K$_{3}$AuS$_{2}$ (space group No. 167) was studied in DFT (PBEsol), where its formation energy from the elements equals -0.97 eV atom⁻¹.
Within MACE-MPA-0 (machine-learned potential), YLiSSe (space group Cmm2) is found to have a formation energy from the elements of -1.74 eV atom⁻¹.
Mg2HgZnTe4 (space group Pmm2) (on the lattice of Cd2HgZnTe4) was studied in PET-OMAD-S (machine-learned potential), where its min. optical phonon freq. at Γ (imag. as negative) equals 22.73 cm⁻¹.
Within DFT (PBEsol), ZrPd$_{3}$ (space group No. 221) is found to have a formation energy from the elements of -0.84 eV atom⁻¹. Experiment gives ZrPd3 (P63/mmc) a formation enthalpy of -338 kJ/mol.
Within DFT-LDA, silicon monophosphide (space group No. 164) ((0001) plane strained biaxially by -0.5%) is found to have a V/N of 19.6 A^3/atom. Experiment gives unstrained SiP (Cmc21) a volume of 20.64 Å³/atom (293 K, diffraction).
Within r2SCAN+D3(BJ)-ATM, BaO$_{4}$I$_{2}$ (space group No. 68) (remark: doubtful) is found to have an average electron effective mass of 1.32 m₀.
Within DFT (PBEsol), MgVO$_{2}$ (space group No. 12) is found to have a highest spin magnetic moment among all atomic sites of 2.163 μB, a Hill-averaged shear modulus G$_{H}$ of 109.5 GPa, a Hill-averaged Young's modulus of 268.9 GPa, a ν$_{H}$ of 0.227, a polycrystalline P-wave velocity of 8.047 km s⁻¹ and a S-wave velocity of the polycrystalline material of 4.780 km s⁻¹.
Within r2SCAN meta-GGA, Li$_{2}$ZnSi (space group No. 216) is found to have a V/N of 13.5 A^3/atom. Measurements on Li2ZnSi (P-3m1) find a volume of 16.06 Å³/atom (diffraction).
Within SOGGA11, Cu$_{4}$Co$_{4}$Pt$_{2}$MnNi (space group No. 139) is found to have a V/N of 13.0 A^3/atom.
Within WC, Ga$_{3}$AlP$_{2}$Sb$_{2}$ (space group No. 156) (remark: doubtful: it includes the strain energy of another functional's geometry) is found to have a formation energy from the elements of -0.18 eV atom⁻¹.
Within HSEsol, PbGe$_{8}$Si$_{3}$ (space group No. 156) is found to have a V/N of 22.8 A^3/atom.
Within SG4, LaPt$_{4}$Pd (space group No. 187) is found to have a min. optical phonon freq. at Γ (imag. as negative) of 45.47 cm⁻¹.